DFT results

As measured, SnSr2Se5 (P21212) has a volume of 26.99 Å³/atom (293 K, diffraction). optB88-vdW gives SnSr2Se5 (P2_12_12) a mean atomic volume of 27.4 Å³ per atom.
As measured, Nb2Cs3AsSe11 (Cc) has a volume of 31.08 Å³/atom (diffraction). r2SCAN+rVV10 predicts that Nb2Cs3AsSe11 (Cc) has a mean atomic volume of 31.2 Å³ per atom.
As measured, Ti2CS (P63/mmc) has a volume of 12.49 Å³/atom (diffraction). PBE0 gives Ti2CS MAX phase a mean atomic volume of 12.2 Å³ per atom.
In experiments on TlS (I4/mcm), the volume is 25.76 Å³/atom (diffraction). r2SCAN+rVV10 predicts that tetragonal thallium monosulfide (I4/mcm) has a mean atomic volume of 25.8 Å³ per atom.